First-principles data

At the SevenNet-l3i5+D3(BJ) (machine-learned potential) level, Hf3ZrS8 (space group R-3m) (+1.2% uniaxial strain along [1-100]) shows an average volume per atom of 22.3 Å^3/atom.
According to HSE06, tetragonal Mg<sub>2</sub>ZrTiPd<sub>4</sub>Bi<sub>4</sub> (space group I-4) has a calculated band gap E<sub>g</sub> of 0.00 eV.
According to PET-OMat-S+D3(BJ) (machine-learned potential), RbLiSe (space group P4/nmm) (+2.4% uniaxial strain along [100], other dimensions held) (remark: without LO-TO splitting) has a highest optical phonon frequency at Γ of 350 cm⁻¹.
According to rVV10, triclinic C<sub>6</sub>H<sub>10</sub>INO<sub>2</sub> (space group P-1) (remark: doubtful: the cell isn't fully relaxed) has an average volume per atom of 9.9 Å^3/atom. In experiments on it, the volume is 10.57 Å³/atom (293 K, diffraction).
At the LDA level, tetragonal CaGeTe<sub>2</sub> (space group P4/mmm) shows a directional harmonic mean hole mass ⟨1/m<sub>h</sub>*⟩⁻¹ of 0.131 m_e.
According to PET-MAD-S 1.6 (machine-learned potential), tetragonal K<sub>2</sub>GeBr<sub>4</sub> (space group I4/mmm) has a G<sub>VRH</sub> of 8.81 GPa, a VRH-averaged elastic modulus E of 22.87 GPa, a C11 of 43.95 GPa, a C12 of 5.13 GPa, a C13 of 9.12 GPa and a C33 of 35.83 GPa.
According to HSE06, monoclinic Hf<sub>2</sub>ZrTiO<sub>8</sub> (space group C2/m) (under biaxial strain of +1.5% in the (001) plane) has a calculated lowest direct bandgap of 4.100 eV, a directional harmonic mean hole mass ⟨1/m<sub>h</sub>*⟩⁻¹ of 2.029 m_e, a strain energy per atom of 5.292 meV atom⁻¹ and an average in-plane stress (tensile positive) of 4.940 GPa.
At the PET-OMAD-S (machine-learned potential) level, orthorhombic SnSi<sub>4</sub>C (space group Imm2) shows an average volume per atom of 18.3 Å^3/atom.
At the HSE06+D3 level, triclinic C<sub>12</sub>H<sub>12</sub>N<sub>2</sub>Se<sub>2</sub> (space group P-1) (at p = 3 GPa) shows an average volume per atom of 9.2 Å^3/atom.
According to HSE06, BaCrO4 (space group I41/a) (-1% uniaxial strain along [100]) has a calculated band gap E<sub>g</sub> of 3.89 eV. In the lab, unstrained BaCrO4 (Pnma) shows a band gap of 2.6 eV.
According to r²SCAN+D3(BJ), Cs3H2F (space group P-3m1) has a ΔE relative to Cmcm of -2.41 meV atom⁻¹.
According to r²SCAN, Sr7In3O2 (space group Cmmm) has a density of states within about 0.4 eV of the Fermi energy of 0.406 states/eV per atom.